DFT results

Measurements on Si3N4 (amorphous) find an electron mass of 0.5 m_e (film, approximate value). PBEsol gives alpha-silicon nitride in P31c, trigonal (-0.5% biaxial strain in the (0001) plane) a mean electron effective mass of 0.69 electron masses. PBE predicts that YSc2InN4 in P4mm has a volume of 12.8 Å³ per atom. PBE+D3(BJ) gives ordered Cd0.25Zn0.75Te in Cm, monoclinic (at 12 GPa) a hole mass (harmonic mean over directions) of 0.205 m_e. HSE06@PBE gives In2HfSiO7 in Cm a calculated smallest direct gap of 4.401 eV. r2SCAN+rVV10+SOC gives Nb4V2C3N3 in P3m1, trigonal (+3% biaxial strain in the (11-20) plane, other dimensions held) a calculated band gap of 0.00 eV. SCAN predicts that Sr2Zr2P3Cl3 in Amm2 (remark: doubtful: the step to a band edge, which was taken from another method's bands, may not hold here) has a calculated band gap of 0.00 eV. GFN1-xTB (tight binding) gives SnSi2 in Fm-3m, cubic a volume of 21.8 Å³ per atom. r²SCAN gives monoclinic wolframite scandium niobate (-1% biaxial strain in the (001) plane) a lattice constant a of 4.780 Å, a lattice constant b of 5.638 Å, a lattice constant c of 5.144 Å, a density of 4.838 g/cm³, a mean distance to the nearest neighbour of 1.941 Å and a shortest distance from O to its first shell of neighbours of 1.878 Å. SevenNet-l3i5 (machine-learned potential) predicts that Ni4AuAgSn4 in Pm, monoclinic has a volume of 17.4 Å³ per atom. PBE gives TaNbN2 in Pm (-2% biaxial strain in the (001) plane) a longest distance from Ta to its first shell of neighbours of 2.231 Å and a strain normal to the (001) plane of 1.149 %. PBE gives smithsonite (zinc carbonate) (+3% biaxial strain in the (10-10) plane, other dimensions held) a mean electron effective mass of 0.65 electron masses. PBE+D3(BJ) predicts that SnPtS4 in C2/m, monoclinic (+3% biaxial strain in the (001) plane, other dimensions held) (remark: without LO-TO splitting) has a highest zone-center phonon frequency of 323 cm⁻¹. revPBE predicts that a freestanding sheet of NiSbS3 has an electron affinity of 4.70 eV. MACE-MPA-0 (machine-learned potential) gives ordered Ge0.5Si0.5O2 in I4_1md, tetragonal a volume of 8.9 Å³ per atom. Tersoff (force field) gives 2H-Si0.5Ge0.5 a bulk modulus of 86 GPa. Measurements on Au (P63/mmc) find a volume of 17.77 Å³/atom (diffraction). PBEsol gives hcp gold a volume of 17.3 Å³ per atom.